First-principles data

[revTPSS] chalcopyrite CuGaS₂ (space group I-42d, no. 122) (remark: without LO-TO splitting): highest zone-center phonon = 349 cm⁻¹; vs experimental value: highest zone-centre phonon = 372 cm⁻¹ (chalcopyrite, Raman spectroscopy)
[HSE06+D3] B1 PbS (remark: without LO-TO splitting): highest zone-center phonon = 78 cm⁻¹; vs experimental value: highest zone-centre phonon = 65 cm⁻¹ (at 300 K)